WC run on ordered In0.5Ga0.5P0.5Sb0.5 in Pmm2, +3% uniaxial strain along [100] finished: calculated band gap = 0.00 eV
SCAN0 run on YSc2InN4 in Pmm2, +2% biaxial strain in the (010) plane, other dimensions held finished: calculated smallest direct gap = 2.775 eV
r2SCAN+D3(BJ) run on LaFI2 in P6_3/mmc (remark: without LO-TO splitting) finished: highest zone-center phonon frequency = 265 cm-1
PBEsol run on Ti3NbSi2 in Cmmm finished: lowest optical phonon at the zone centre (negative if imaginary) = 164.9 cm⁻¹, electron-phonon coupling constant λ = 0.474, electrons' mean free path at 300 K = 2.987 nm
LDA run on ordered ZnGe0.5Si0.5As2 in I-42m finished: formation energy = -0.12 eV/atom
PBEsol run on ordered Cd0.6Zn0.4S0.2Te0.8 in Cm (remark: without LO-TO splitting) finished: highest zone-center phonon frequency = 286 cm-1
PBEsol run on ZrAuCuSn in F-43m (remark: without LO-TO splitting) finished: highest zone-center phonon frequency = 136 cm-1
PET-MAD-S 1.6 (machine-learned potential) run on Al5N2As3 in R3m finished: bulk modulus = 93 GPa
PBEsol run on Rb2BiSbO4 in C2, -1.5% uniaxial strain along [100] finished: calculated band gap = 1.98 eV
MN12-SX run on ScTaN2O in Pmc2_1 finished: calculated smallest direct gap = 3.156 eV
LDA run on AlB2N3 in Cm, at 5 GPa finished: calculated band gap = 2.60 eV
PBEsol+D3(BJ) run on sulfur in C222_1 finished: volume = 21.6 Å³/atom; vs lab value: S (Fddd): volume 25.78 Å³/atom (diffraction)